With r2SCAN+rVV10, we obtain for ZrSnS3 (Pnma) a cell volume per atom of 24.0 A^3/atom. Measurements on it find a volume of 23.63 Å³/atom (295 K, diffraction).

With PBE, we obtain for KLiS (P4/nmm) a cell volume per atom of 21.9 A^3/atom.

Calculations on Y2Mn2Co15 (R-3m) with r2SCAN yield a cell volume per atom of 12.9 A^3/atom.

With r2SCAN+rVV10, we obtain for MgBeTe2 (I-42d) a cell volume per atom of 27.4 A^3/atom.

Calculations on arsenopyrite-type RuSbTe (P21/c) with r2SCAN yield a cell volume per atom of 22.4 A^3/atom.

With r2SCAN+U, we obtain for Na2CrCl4 (P21/c) a cell volume per atom of 22.5 A^3/atom. Experiment gives it a volume of 22.69 Å³/atom (diffraction).

Calculations on orthorhombic perovskite CaZrS3 with r2SCAN+rVV10 yield a cell volume per atom of 22.0 A^3/atom.

Calculations on Ti2RhH2 (I4/mmm) with rev-vdW-DF2 yield a cell volume per atom of 10.1 A^3/atom.